Formula & Symmetry & System & Method & Remark & Atomic volume [A^3/atom] & expt. \\
\hline
3R-CuLaO$_{2}$ & - & +3% uniaxial strain along [11-20] & SCAN0 & - & 18.1 & unstrained CuLaO2 (R-3m): volume 18.10 Å³/atom (diffraction) \\
AlAs$_{3}$Ga$_{2}$ & P3m1, trigonal & +3.6% biaxial strain in the (0001) plane & DFT (PBEsol) & - & 24.0 & - \\
TiV & Imma, orthorhombic & - & hybrid DFT (HSE06) & - & 15.1 & - \\
Rh$_{3}$SiZr$_{2}$ & R$\bar{3}$m, rhombohedral & - & N12 & - & 15.7 & - \\
Li$_{2}$Te & P4/nmm, tetragonal & - & DFT (r2SCAN) & - & 21.4 & Li2Te (Fm-3m): volume 22.93 Å³/atom (diffraction) \\
RuTaW$_{4}$ & Cmm2, orthorhombic & - & MACE-MPA-0 (machine-learned potential) & - & 16.1 & - \\
AgCu & Pm$\bar{3}$m, cubic & - & DFT (PBEsol) & - & 14.0 & - \\
Po$_{3}$S$_{4}$Se$_{2}$ & P1, triclinic & - & DFT-LDA & doubtful: it relaxed to a cell whose proportions differ from the given one's by over 8% & 25.2 & - \\
GeMoO$_{2}$ & R$\bar{3}$m, rhombohedral & -3% uniaxial strain along [11-20] & hybrid DFT (HSE06) & - & 11.4 & - \\
NdCoSi3 & I4mm & - & hybrid DFT (HSE06) & - & 15.9 & - \\
BaRu2BP & I4mm & - & DFT (PBEsol) & - & 18.2 & - \\
CdMgS$_{2}$ & R3m, rhombohedral & -1.5% biaxial strain in the (0001) plane & DFT (r2SCAN) & - & 23.6 & - \\